First-principles data

When BiSbTe3 [P2_1/m] is calculated with HSE06, the cell volume per atom is 36.6 Å³ per atom.
We ran r2SCAN+D3(BJ) on Sr2PdO4 [Cmmm] and found that its cell volume per atom is 16.5 Å³ per atom.
We ran PET-OMAD-S (machine-learned potential) on BAl3SbAs3 [P3m1] and found that its G_VRH is 31.17 GPa, its Young's modulus E in the Hill approximation is 81.28 GPa, its C11 is 99.44 GPa, its C12 is 51.81 GPa, its C13 is 41.01 GPa and its C33 is 163.0 GPa.
When NbCo5 [Cmmm] is calculated with r2SCAN+rVV10, the DOS within ~0.4 eV of E_F is 0.764 states/eV per atom, the spin polarisation of the electronic states near the Fermi level is -49.86 % and the largest single-site spin moment (m_max) is 1.755 μB.
We ran PET-MAD-S 1.6 (machine-learned potential) on Na2SrS2 [P-3m1] and found that its formation energy is -1.77 eV/atom.
When CrGaNbVO8 [Cm] is calculated with B3PW91 (remark: doubtful: it includes the strain energy of another functional's geometry), the alloy formation enthalpy from the C2/m parent compounds CrGaV2O8 and CrGaNb2O8 is 9.445 meV/atom.
When In3P2As [P-3m1] (-0.5% uniaxial strain along [0001]) is calculated with r2SCAN, the ρ_ph(300 K) in the ab plane is 43.65 μΩ-cm, the phonon-limited electrical resistivity ρ_c at room temperature is 43.92 μΩ-cm, the λ_e-ph is 1.073 and the mean free path of electrons at room temperature is 2.890 nm.
We ran PBEsol on famatinite Cu3SbS4 (+2% axial strain along [100] at fixed cross-section) (remark: without LO-TO splitting) and found that its highest Γ-point phonon frequency is 296 1/cm. In the lab, Cu3SbS4 (I-42m) shows a highest zone-centre phonon of 344 cm⁻¹ (film, Raman).
When In2SnTe [I-42d] is calculated with r2SCAN, the G_VRH is 16.92 GPa, the Young's modulus E in the Hill approximation is 43.93 GPa, the C11 is 50.17 GPa, the C12 is 30.00 GPa, the C13 is 28.46 GPa and the C33 is 52.69 GPa.
When Ru3RhSn8 [P422] is calculated with SevenNet-0 (machine-learned potential), the shear sound speed (polycrystalline) is 1.593 km s⁻¹ and the elastic Debye temperature θ_D is 196.9 K.
When LaMgPtGe2 [I-4m2] is calculated with r2SCAN, the cell volume per atom is 20.0 Å³ per atom.
We ran r2SCAN+D3(BJ) on BaBi2O4 [C2/m] (under 3 GPa pressure) and found that its lowest optical-branch frequency at the BZ center (negative for an imaginary mode) is 44.33 1/cm.
We ran rVV10 on ordered MgCl1.5Br0.5 [Pmm2] (remark: without LO-TO splitting) and found that its highest Γ-point phonon frequency is 378 1/cm.
We ran r2SCAN on TaWMo4 [Cmmm] and found that its DOS within ~0.2 eV of E_F is 0.452 states/eV per atom.
When Ag2In2SeS3 [Pm] is calculated with r2SCAN, the formation energy is -0.50 eV/atom.
We ran SevenNet-l3i5 (machine-learned potential) on Ca2SnGeS4 [P2/m] and found that its G_VRH is 29.78 GPa, its Young's modulus E in the Hill approximation is 75.05 GPa, its Poisson's ratio (Hill) is 0.260, its polycrystalline P-wave velocity is 5.112 km s⁻¹, its shear sound speed (polycrystalline) is 2.911 km s⁻¹ and its elastic Debye temperature θ_D is 335.8 K.
We ran MS-B86bl on CsAcSeTe [R3m] and found that its cell volume per atom is 43.7 Å³ per atom.
We ran r2SCAN on IrIn6 [P4/mmm] (-2% biaxial strain in the (001) plane) (remark: without LO-TO splitting) and found that its highest Γ-point phonon frequency is 165 1/cm.
When Sc4InAlN6 [C2/m] is calculated with PET-OMat-S (machine-learned potential), the B_0 is 193 GPa.
We ran PBEsol on Mg2Os2P [P4/mbm] and found that its formation energy is -0.17 eV/atom.
When Mg4ZnS4Te [I-4] is calculated with r2SCAN, the average electron effective mass is 0.24 m₀.
When RbVBr6 [C2/m] is calculated with r2SCAN, the lowest optical-branch frequency at the BZ center (negative for an imaginary mode) is 29.69 1/cm.
When AgCuIn2Se4 [I-4] is calculated with r2SCAN, the lattice constant a is 5.945 Å, the lattice constant c is 11.88 Å, the theoretical density is 5.669 g/cm^3, the ⟨d_NN⟩ is 2.502 Å, the minimum first-shell distance around Ag is 2.641 Å and the longest Ag bond length in the first coordination shell is 2.641 Å.
When WZ indium arsenide (uniaxial strain ε = -1.6% along [0001]) is calculated with evGW0@r2SCAN, the calculated band gap is 0.47 eV. Experiment gives InAs (wurtzite, P63mc) a band gap of 0.44 eV (nanostructure, 300 K, polarized photocurrent spectroscopy).